First-principles data

r2SCAN run on HfNiCu (space group #65) finished: theoretical band gap with spin-orbit coupling = 0.00 eV
r2SCAN run on Ti3IrO (space group #140) finished: theoretical band gap with spin-orbit coupling = 0.00 eV
r2SCAN run on AgAu9Sn2 (space group #2) finished: theoretical band gap with spin-orbit coupling = 0.00 eV
HSE06 run on Cu4In3AlSe8 (space group #1) finished: theoretical band gap with spin-orbit coupling = 1.05 eV [experiment: CuIn0.75Al0.25Se2 (alloy, I-42d): band gap 1.2 eV (film, optical transmission)]
r2SCAN run on V4AuC2As (space group #187) finished: theoretical band gap with spin-orbit coupling = 0.00 eV
r2SCAN+rVV10 run on Ni2CuBi4 (space group #63) finished: theoretical band gap with spin-orbit coupling = 0.00 eV
r2SCAN run on Hf2NbFe8Al (space group #160) finished: theoretical band gap with spin-orbit coupling = 0.00 eV
r2SCAN run on Ti5Pt (space group #65) finished: theoretical band gap with spin-orbit coupling = 0.00 eV
r2SCAN run on Pt3AuSn6 (space group #166) finished: theoretical band gap with spin-orbit coupling = 0.00 eV
HSE06 run on InSn3Bi (space group P21/m) finished: theoretical band gap with spin-orbit coupling = 0.00 eV
HSE06 run on Sb8S9 (space group #166) finished: theoretical band gap with spin-orbit coupling = 0.00 eV
HSE06 run on La6P2Te3Se (space group C2/m) finished: theoretical band gap with spin-orbit coupling = 0.00 eV